First-principles data

- MgBe₂Te₃ in Cmc2₁, no. 36: r2SCAN+rVV10 modulus of rigidity 27 GPa, elastic modulus 69 GPa
- Na₂O in Fm3̄m, no. 225: DFT-r2SCAN modulus of rigidity 35 GPa, elastic modulus 85 GPa
- CdSn2As2 in I41/amd: r2SCAN+rVV10 modulus of rigidity 19 GPa, elastic modulus 51 GPa
- Tl₃NbSe₄ in I4̄3m, no. 217: r2SCAN+rVV10 modulus of rigidity 8 GPa, elastic modulus 21 GPa
- In2Se3 in Cc: r2SCAN+rVV10 modulus of rigidity 15 GPa, elastic modulus 38 GPa
- MnGa2 in P4/mmm: DFT-r2SCAN modulus of rigidity 63 GPa, elastic modulus 151 GPa
- Sc2Cu5Al5 in Pmmm: DFT-r2SCAN modulus of rigidity 80 GPa, elastic modulus 196 GPa
- U₂Ni₃Si₆ in Cmmm, no. 65: DFT-r2SCAN modulus of rigidity 56 GPa, elastic modulus 147 GPa
- Nd₂Sn₂O₇ in Fd3̄m, no. 227: DFT-r2SCAN modulus of rigidity 95 GPa, elastic modulus 242 GPa
- In₆Si₂O₇ in P3̄, no. 147: DFT-r2SCAN modulus of rigidity 12 GPa, elastic modulus 32 GPa
- Mo₂GaC MAX phase: DFT-r2SCAN modulus of rigidity 101.3 GPa, elastic modulus 261 GPa
- NaHf₃S₆ in C2/m, no. 12: r2SCAN+rVV10 modulus of rigidity 27 GPa, elastic modulus 65 GPa
- Cu₆FeO₈ in Fm3̄m, no. 225: r2SCAN+U modulus of rigidity 39 GPa, elastic modulus 108 GPa
- Sb₅Se₈ in F4̄3m, no. 216: r2SCAN+rVV10 modulus of rigidity 4 GPa, elastic modulus 12 GPa
- Sc₃Co₂In₄ in P6̄, no. 174: DFT-PBEsol modulus of rigidity 49 GPa, elastic modulus 125 GPa
- AcRh2Sn2 in P4/nmm: DFT-r2SCAN modulus of rigidity 30 GPa, elastic modulus 82 GPa
- MgSiAsP in Cc, no. 9: r2SCAN+rVV10 modulus of rigidity 34 GPa, elastic modulus 89 GPa
- Hf₂GaSb₃ in P4̄m2, no. 115: DFT-r2SCAN modulus of rigidity 67 GPa, elastic modulus 165 GPa
- ordered Cd₀.₈Zn₀.₂Te in R3m, no. 160: r2SCAN+rVV10 modulus of rigidity 15 GPa, elastic modulus 40 GPa
- GeBr₂F₂ in C2/c, no. 15: r2SCAN+rVV10 modulus of rigidity 5 GPa, elastic modulus 13 GPa
- Hf₄CN₃ in R3̄m, no. 166: DFT-r2SCAN modulus of rigidity 182 GPa, elastic modulus 445 GPa
- SrY₂O₄ in Cmcm, no. 63: DFT-r2SCAN modulus of rigidity 63 GPa, elastic modulus 163 GPa [experiment: SrY2O4 (CaFe2O4 type, orthorhombic, Pnma): Young's modulus 162 GPa (ceramic, 298 K, about 99% dense, ultrasonic pulse-echo); SrY2O4 (Pnma): shear modulus 64 GPa (polycrystal, 99% dense, ultrasonic pulse-echo)]
- Ca4Bi6O13 in Amm2: r2SCAN+rVV10 modulus of rigidity 30 GPa, elastic modulus 79 GPa
- Rb₂PaF₇ in C2/c, no. 15: r2SCAN+rVV10 modulus of rigidity 15 GPa, elastic modulus 41 GPa